At the OFR2 level, a neutral Hf-on-Nb antisite (site 1 of 3) in HfNb3WC5 (R3m) (40-atom cell) shows a D(E) averaged from about 0.4 eV below to about 0.4 eV above E_F of 0.322 states/eV per atom. At the optPBE-vdW level, a (100)-oriented tetragonal intermetallic HfRh2Al5 surface (I4/mmm) (6.1 Å thick film) shows a D(E) averaged from about 0.2 eV below to about 0.2 eV above E_F of 0.673 states/eV per atom. At the PBEsol level, the V(Y)× defect in cubic intermetallic Mg3Y (Pm-3m) (32-atom simulation cell, Y-rich chemical potentials) shows a formation enthalpy of 1.79 eV. At the LAK level, trigonal HgCdSSe (P3m1) shows a directional harmonic mean hole mass ⟨1/m_h*⟩⁻¹ of 0.160 mₑ. According to BLYP, the K(W) defect (5-fold site) in α-W2La2O9 (1 in every 4 substituted) has a net spin magnetisation per cell of 5 μB and a highest spin magnetic moment among all atomic sites of 1.063 μB. At the LDA level, rhombohedral Zr2InC (zirconium indium carbide) (R-3m) shows a D(E) averaged from about 0.4 eV below to about 0.4 eV above E_F of 0.372 states/eV per atom. At the PBEsol level, scheelite CrErO4 shows a net spin moment of 0.56 Bohr magnetons per atom. According to PBEsol, tetragonal K2NaNbO4 (potassium sodium niobium oxide) (I-4) has a bulk modulus of 32 GPa. At the HISS level, the (110) surface plane of cubic K2NaIrH6 (potassium sodium iridium hydride) (Fm-3m) (11.3 Å thick film) shows a calculated lowest direct band-gap energy E_dir of 3.800 eV. At the r2SCAN+SOC level, cubic Ti3AuH3 (titanium gold hydride) (Pm-3n) shows a D(E) averaged from about 0.4 eV below to about 0.4 eV above E_F of 0.464 states/eV per atom. According to r²SCAN, monoclinic InHg2AgSeS3 (Cm) has an atomic volume of 26.2 Å³/atom. At the HSE06 level, monoclinic Al2InAsSb2 (Cm) shows a unit-cell parameter a of 7.498 Å, a length of lattice vector b of 4.334 Å, a c of 10.68 Å, a crystal density of 4.663 g/cm^3, an average nearest-neighbor distance of 2.632 Å and an As–neighbour distance averaged over the 4 closest atoms of 2.606 Å. At the rev-vdW-DF2 level, orthorhombic In4Sr2O7N (Pma2) (mid pair) shows a net spin magnetisation per cell of 2 μB and a highest spin magnetic moment among all atomic sites of 0.537 μB. According to HSE06, tetragonal Nb2Pd9Sb (niobium palladium antimonide) (P4/mmm) has a D(E) averaged from about 0.4 eV below to about 0.4 eV above E_F of 0.452 states/eV per atom. At the PBEsol level, PdCuIn4 (I422) shows a D(E) averaged from about 0.4 eV below to about 0.4 eV above E_F of 0.387 states/eV per atom. According to HSE06, a neutral O interstitial in CaZn4Ge3 (P4/mmm) (32-atom cell, from the pure elements) (remark: doubtful: it includes the strain energy of another functional's geometry) has a formation enthalpy of 0.02 eV. At the rVV10 level, an ultrathin sheet of trigonal CdI2 (cadmium iodide) (P-3m1) (2-layer stack) shows an ionisation energy of 6.38 eV. According to LDA, a (100)-oriented tetragonal intermetallic HfZrAg surface (P4/nmm) (7.7 Å thick film) (remark: doubtful: it includes the strain energy of another functional's geometry) has an E_surf of 2.06 J m⁻². According to HSE06, monoclinic intermetallic IrCo7Ni2 (C2/m) has a net spin moment of 1.60 Bohr magnetons per atom. According to LAK, the Ga(Zn) defect (site 2 of 3) in triclinic MgZnSe2 (magnesium zinc selenide) (P1) (1 in every 6 substituted) (remark: doubtful) has a net spin magnetisation per cell of 0.333 μB and a highest spin magnetic moment among all atomic sites of 0.108 μB. According to PBEsol, the (100) surface of CoNi2Zn (I4/mmm) (7.1 Å film) (remark: doubtful) has an electron spin polarization in an energy window around E_F of -73.60 %. According to rVV10, an ultrathin sheet of monoclinic Ta2CrS6 (tantalum chromium sulfide) (C2/m) (2-layer stack) has a cleavage energy E_cl of 0.43 J m⁻². According to PBEsol, Sn substituting for Sb in CaCuSb (P63/mmc) (1 in 8) has an energy of substitution of 0.69 eV. At the PBEsol level, orthorhombic intermetallic MnPd4Zn3 (Pmmm) shows a bulk modulus of 164 GPa. At the HSE06 level, a (11-20)-oriented rhombohedral CuSr2O2Br surface (R-3m) (8.0 Å thick film) shows an average nearest-neighbor distance of 2.187 Å, a slab thickness between the outermost nuclei of 6.482 Å and a minimum interatomic distance of 1.791 Å. At the PBEsol level, the Co(Cu)× defect in rhombohedral intermetallic CoCu2Al4 (R-3m) (supercell size: 28 atoms) shows an average outward breathing displacement of the defect's nearest neighbours of -0.030 Å and a largest displacement of a host atom of 0.064 Å. According to LDA, a neutral Cu vacancy (9-fold site) in TiCu2Al3 (Pm) (24-atom cell, from the pure elements) (remark: doubtful: it includes the strain energy of another functional's geometry) has a formation enthalpy of 1.02 eV. At the r2SCAN+rVV10 level, the Ta(Ti) defect (site 2 of 2) in monoclinic Ti8GaC4 (titanium gallium carbide) (C2/m) (1 in every 16 substituted) shows an energy of substitution of 0.23 eV. At the HSE12 level, a neutral Pd vacancy (next to 8 Pd and 4 Zr) in ZrPd6Ga (P4/mmm) (32-atom cell) shows a D(E) averaged from about 0.4 eV below to about 0.4 eV above E_F of 0.175 states/eV per atom. According to r²SCAN, the Sn(Fe) defect in orthorhombic intermetallic FeAl6 (Cmcm) (dopant: Sn, 25%) has a unit-cell parameter a of 7.593 Å, a length of lattice vector b of 6.565 Å, a c of 8.804 Å, a doped-site bond distance d_avg, averaged over the 10 nearest neighbours of 2.842 Å and a relative change in volume per atom of 6.908 %. At the r²SCAN level, monoclinic KFeSe2 (potassium iron selenide) (C2/c) shows a highest spin magnetic moment among all atomic sites of 3.376 μB. When KFeSe2 (C2/c) is measured, the ordered moment is 3 μB (powder, for Fe, neutron diffraction). According to PBEsol, tetragonal Hf2SiGeO8 (I-4m2) has an atomic volume of 11.1 Å³/atom.